Simulation summary

With GGA-PBEsol, we obtain for trigonal C6 Mn2 P6 Ru1 [P-31m, no. 162] a total magnetic moment per atom of 0.00 μB/atom.
Calculations on orthorhombic B2 Co1 Mn1 [Pmc21, no. 26] (P = 6 GPa) with PBEsol+SOC yield a total magnetic moment per atom of 0.49 μB/atom. In the lab, Co0.5Mn0.5B (alloy, Pnma) at ambient pressure shows a saturation moment per atom of 0.4245 μB (VSM).
With LDA, we obtain for hexagonal In1 Ni4 Pd1 [P-6m2, no. 187] a total magnetic moment per atom of 0.14 μB/atom.
With GGA-PBEsol, we obtain for Ti2CrCoPt2Al2 [Pmmm] a total magnetic moment per atom of 0.09 μB/atom.
With rev-vdW-DF2, we obtain for monoclinic Ag2 F8 In1 Ni1 [P2/m, no. 10] a total magnetic moment per atom of 0.09 μB/atom.
With r²SCAN, we obtain for monoclinic Co3 Fe2 O8 Ru1 [Cm, no. 8] a total magnetic moment per atom of 0.07 μB/atom.
With SOGGA11, we obtain for orthorhombic C2 Fe1 Sc1 [Amm2, no. 38] (using the ErFeC2 cell parameters) a total magnetic moment per atom of 0.19 μB/atom.
With r²SCAN, we obtain for triclinic Cr1 Ni2 S4 [P-1, no. 2] (remark: not the ground state) a total magnetic moment per atom of 0.00 μB/atom.
Calculations on EuCo4P3 [P4/mmm] (on the lattice of EuCu4P3) with optPBE-vdW yield a total magnetic moment per atom of 1.01 μB/atom.
With MGGAC, we obtain for orthorhombic Ca2 Mn1 Se3 [Cmcm, no. 63] (ferromagnetically ordered) a total magnetic moment per atom of 0.83 μB/atom.
Calculations on tetragonal Al4 Co4 Ir2 Ni1 Pt1 Ti4 [I-42m, no. 121] (+2% axial strain along [001] at fixed cross-section) with r²SCAN yield a total magnetic moment per atom of 0.37 μB/atom.
With GGA-PBEsol, we obtain for orthorhombic Ag1 Co1 Cu1 Ni1 [Pmm2, no. 25] (+1% axial strain along [001] at fixed cross-section) a total magnetic moment per atom of 0.50 μB/atom.
With HSE06, we obtain for Ruddlesden–Popper bilayer strontium ruthenate [I4/mmm, no. 139] (shear strain of +1.8% between the [110] and [001] directions) a total magnetic moment per atom of 0.33 μB/atom.
Calculations on tetragonal Cr1 Ni2 Rh1 [P4/mmm, no. 123] with revTPSS yield a total magnetic moment per atom of 0.35 μB/atom.
Calculations on rhombohedral Al4 Co1 Pt1 Rh2 [R-3m, no. 166] (biaxially strained by +2% in the (0001) plane) with HSE06 yield a total magnetic moment per atom of 0.23 μB/atom.
With LDA, we obtain for trigonal S4 Se2 Sn1 V2 [P3m1, no. 156] (remark: doubtful: the smearing may have much effect on the result) a total magnetic moment per atom of 0.03 μB/atom.
Calculations on rhombohedral Cr1 Mo1 O6 V2 [R3, no. 146] (biaxially strained by -1.6% in the (0001) plane) with r²SCAN (remark: doubtful) yield a total magnetic moment per atom of 0.10 μB/atom.
Calculations on tetragonal Co1 Te2 Zn1 [P-4m2, no. 115] with LDA (remark: doubtful: it relaxed to a cell whose proportions differ from the given one's by over 8%) yield a total magnetic moment per atom of 0.00 μB/atom.
Calculations on tetragonal Co2 Fe9 Pd1 [P4/mmm, no. 123] with r²SCAN yield a total magnetic moment per atom of 2.43 μB/atom.
Calculations on SrPdFeAl5 [Imm2] with HLE17 yield a total magnetic moment per atom of 0.28 μB/atom.
With OFR2, we obtain for CrZr2NbN4 [I-4m2] (spins alternating (110) planes) a total magnetic moment per atom of 0.00 μB/atom.
With r²SCAN, we obtain for orthorhombic Mn1 Pd5 [Amm2, no. 38] a total magnetic moment per atom of 0.95 μB/atom.
With GGA-PBEsol, we obtain for L10 CoPt [P4/mmm] (spins parallel) a total magnetic moment per atom of 1.09 μB/atom. When CoPt (P4/mmm) is measured, the net moment is 1.2 μB/atom.
Calculations on trigonal Co6 Ge3 Ni2 Si1 [P3m1, no. 156] with GGA-PBEsol yield a total magnetic moment per atom of 0.01 μB/atom.